Calculated properties

LAK predicts that AlVTe₂O₈ [P2₁/c] (at the r2SCAN+rVV10 geometry) has a calculated smallest direct band-gap energy E_g,dir of 3.04 eV. When it is measured, the band gap is 2.9 eV (UV-vis diffuse reflectance). G₀W₀@PBE predicts that Tl₂Hg₃Te₄ [C2/c] (at the r2SCAN+rVV10 geometry) has a calculated smallest direct band-gap energy E_g,dir of 1.22 eV. As measured, it has an optical gap of 0.9 eV (at an unstated temperature). G₀W₀@r2SCAN gives B1 cesium fluoride (with r2SCAN cell and atomic positions) a calculated smallest direct band-gap energy E_g,dir of 9.45 eV. PBE0 predicts that WOF4 [P-1] (remark: it relaxed far from the starting structure) has a calculated smallest direct band-gap energy E_g,dir of 7.38 eV. revTPSS predicts that alpha-arsenic telluride [C2/m] has a calculated smallest direct band-gap energy E_g,dir of 0.55 eV. Experimentally, it has a band gap of 1.0 eV (monoclinic, 0 K). QSGW with the vertex predicts that monoclinic gallium telluride [C2/m] (at the r2SCAN+rVV10 geometry) has a calculated smallest direct band-gap energy E_g,dir of 1.97 eV. As measured, GaTe (C2/m) has a band gap of 1.7 eV (monoclinic). LDA predicts that Ba₂CuTeO₆ [C2/m] has a calculated smallest direct band-gap energy E_g,dir of 0.37 eV. PBE0 gives scheelite strontium tungstate [I4₁/a] (with r2SCAN cell and atomic positions) a calculated smallest direct band-gap energy E_g,dir of 6.85 eV.